Computed values

nickel tungsten oxide in P2/c, under uniaxial strain of -3.6% in the [001] direction; DFT-r2SCAN; maximum distance from O to its first-shell neighbors: 2.128 angstrom; mean lateral strain ε_lat: 1.173 %
ordered Hf0.5Zr0.5O2 in R-3m; DFT-PBEsol; ΔEf: -3.6 eV atom⁻¹
NaNbS3 in R3c; DFT-PBEsol; lattice parameter a: 6.656 angstrom; c lattice constant: 16.39 angstrom; density ρ: 3.360 g/cm³; average nearest-neighbor distance: 2.391 angstrom
ordered Mg0.75Zn0.25O in P4/mmm, at p = 10 GPa; DFT-PBEsol; εs: 11
V4Ni4PbSi3 in P-43m; DFT-PBE; calculated band gap Eg: 0.0 eV
MnSe in P63/mmc; MACE-MPA-0 (machine-learned potential); mean atomic volume: 20 Å³/atom; vs experiment: MnSe (P63mc): volume = 24.70 Å³/atom (diffraction)
KAgO in I4/mmm; r2SCAN+D3(BJ)-ATM+SOC; mean atomic volume: 22 Å³/atom; vs experiment: volume = 22.40 Å³/atom (diffraction)
In2GaAlAs4 in P-4m2; DFT-PBEsol; ΔEf: -0.3 eV atom⁻¹